First-principles data

According to r²SCAN+rVV10, K2CdZnP2 (potassium cadmium zinc phosphide) (space group No. 25) (temperature: 300) has a c-axis lattice thermal conductivity at 300 K from the Boltzmann transport equation with r2SCAN of 2.53 W/(m·K). According to DFT (r2SCAN), Cs2PbSi (cesium lead silicide) (space group No. 112) (temperature: 300) has a c-axis lattice thermal conductivity at 300 K from the Boltzmann transport equation with r2SCAN of 0.21 W/(m·K). As measured, GeO2 (P42/mnm) has a thermal conductivity of 52.9 W/(m K) (film, 1100 nm, along c, 300 K, time-domain thermoreflectance). At the DFT (r2SCAN) level, GeO2 (space group No. 141) (temperature: 300, grain: 20) shows a c-axis lattice thermal conductivity at 300 K from the Boltzmann transport equation with r2SCAN of 33.14 W/(m·K). At the DFT (r2SCAN) level, chalcopyrite ZnSnN2 (temperature: 300, grain: 20) shows a c-axis lattice thermal conductivity at 300 K from the Boltzmann transport equation with r2SCAN of 51.86 W/(m·K). At the r²SCAN+rVV10 level, Cs5SnSbP2 (space group No. 62) (temperature: 300) shows a c-axis lattice thermal conductivity at 300 K from the Boltzmann transport equation with r2SCAN of 0.25 W/(m·K). At the DFT (r2SCAN) level, the Zr-Au-Al compound ZrAuAl (space group No. 216) (temperature: 300) shows a c-axis lattice thermal conductivity at 300 K from the Boltzmann transport equation with r2SCAN of 19.68 W/(m·K). According to DFT (r2SCAN), Cs2RbSrSiS4Br (space group No. 14) (temperature: 300) has a c-axis lattice thermal conductivity at 300 K from the Boltzmann transport equation with r2SCAN of 0.32 W/(m·K). At the r²SCAN+rVV10 level, CdGe6Te7 (space group R3) (temperature: 300) shows a c-axis lattice thermal conductivity at 300 K from the Boltzmann transport equation with r2SCAN of 0.67 W/(m·K). According to r²SCAN+rVV10, Au4SiSe4 (space group No. 121) (temperature: 300) has a c-axis lattice thermal conductivity at 300 K from the Boltzmann transport equation with r2SCAN of 0.76 W/(m·K). According to r²SCAN+rVV10, LiAlSe2 (lithium aluminum selenide) (space group No. 115) (temperature: 300, grain: 20) has a c-axis lattice thermal conductivity at 300 K from the Boltzmann transport equation with r2SCAN of 9.37 W/(m·K). According to r²SCAN+rVV10, Cs3VTe4 (cesium vanadium telluride) (space group No. 62) (temperature: 300) has a c-axis lattice thermal conductivity at 300 K from the Boltzmann transport equation with r2SCAN of 0.18 W/(m·K). At the r²SCAN+rVV10 level, MgAs2P2 (space group No. 92) (temperature: 300) shows a c-axis lattice thermal conductivity at 300 K from the Boltzmann transport equation with r2SCAN of 6.23 W/(m·K).